Calculated properties

YNiGe (space group Imm2) (no spin) was studied in DFT-r2SCAN, where its volumetric mass density equals 6.72 g/cc, its crystal binding energy relative to isolated atoms equals 5.01 eV per atom and its DOS at the Fermi level equals 0.746 per eV per atom. aragonite-type SrCO3 was studied in DFT-PBE, where its average volume per atom equals 13 Å³/atom. Experiment gives it a volume of 12.95 Å³/atom (diffraction).